Computed values

| Compound | Symmetry | Functional | Remark | Total magnetic moment per atom [μ_B/atom] | experiment |
|---|---|---|---|---|---|
| BeTa$_{2}$SiO$_{8}$ | I$\bar{4}$m2, #119 | hybrid DFT (HSE06) | - | 0.00 | - |
| GaSiAsSe | R3m, #160 | DFT (r2SCAN) | - | 0.00 | - |
| PbBe$_{15}$O$_{16}$ | P3, #143 | DFT (r2SCAN) | - | 0.00 | - |
| Sc$_{6}$Ti$_{2}$O$_{13}$ | Cm, #8 | DFT (r2SCAN) | - | 0.00 | - |
| Hf$_{3}$Ru$_{3}$GeAs$_{2}$ | P$\bar{6}$2m, #189 | DFT (r2SCAN) | - | 0.00 | - |
| Zr$_{6}$N$_{5}$ | P4/mmm, #123 | DFT (r2SCAN) | - | 0.00 | - |
| Fe3Ge4Sb3 | Im-3m | DFT (r2SCAN) | - | 0.00 | - |
| K2MnF6 | P63mc | r2SCAN+U | the magnetic order is undecided | 0.33 | - |
| iron mononitride | F$\bar{4}$3m, #216 | DFT (r2SCAN) | - | 0.00 | - |
| bismuth(III) telluride | Fddd, #70 | hybrid DFT (HSE06) | - | 0.00 | - |
| potassium niobium oxide | Cc, #9 | DFT (r2SCAN) | - | 0.00 | - |
| ordered Sn$_{0.125}$Ge$_{0.875}$Te | R3m, #160 | r2SCAN+rVV10 | - | 0.00 | - |
| magnesium fluorosilicate | R$\bar{3}$, #148 | DFT (r2SCAN) | - | 0.00 | - |
| Sc$_{4}$N$_{3}$ | R$\bar{3}$m, #166 | DFT (r2SCAN) | - | 0.00 | - |
| Y$_{4}$InN$_{3}$ | P6$_{3}$/mmc, #194 | DFT (r2SCAN) | - | 0.00 | - |
| YSc$_{3}$V$_{2}$B$_{12}$ | P6/mmm, #191 | DFT (r2SCAN) | - | 0.00 | - |
| Nd$_{7}$Mn$_{9}$O$_{28}$ | Pm, #6 | DFT (r2SCAN) | 4f moments left out | 0.00 | - |
| YAcSb$_{2}$Te$_{2}$ | P4mm, #99 | r2SCAN+rVV10 | - | 0.00 | - |
| K2LiVO4 | P212121 | DFT-PBEsol | - | 0.00 | - |
| Tl$_{2}$Sn$_{2}$S$_{3}$ | C2/c, #15 | r2SCAN+rVV10 | - | 0.00 | - |
| Zr$_{6}$MoCl$_{12}$ | R$\bar{3}$, #148 | DFT (r2SCAN) | - | 0.00 | - |
| LaSi2 | P6/mmm | DFT (r2SCAN) | - | 0.00 | - |
| MgFe2As2 | P42/nmc | DFT (r2SCAN) | - | 0.00 | - |
| RuTa2CsTe3 | P21/m | vdW-DF3-opt2 | - | 0.00 | - |
| CuFe$_{4}$AlS$_{8}$ | R3m, #160 | DFT (r2SCAN) | the magnetic order is undecided | 0.00 | - |
| molybdenum(VI) oxide | P31m, #157 | r2SCAN+rVV10 | - | 0.00 | - |
| Cu$_{4}$Au$_{5}$Al | P4/m, #83 | DFT (r2SCAN) | - | 0.00 | - |
| ordered Hf$_{0.4}$Zr$_{0.6}$B$_{2}$ | P6/mmm, #191 | DFT (r2SCAN) | - | 0.00 | - |
| Li$_{3}$Sn$_{3}$S$_{8}$ | R$\bar{3}$m, #166 | r2SCAN+rVV10 | - | 0.07 | - |
| DyHfN$_{2}$I | P3m1, #156 | DFT (r2SCAN) | 4f moments left out | 0.00 | - |
| Mn$_{4}$FeGe$_{3}$ | P$\bar{3}$1m, #162 | DFT (r2SCAN) | - | 1.88 | Mn0.8Fe0.2Ge0.6 (alloy, P63/mcm): saturation moment per atom = 1.312 μB (Sucksmith balance) |
| Li$_{2}$PtGe$_{2}$ | I4$_{1}$/amd, #141 | DFT (r2SCAN) | - | 0.00 | - |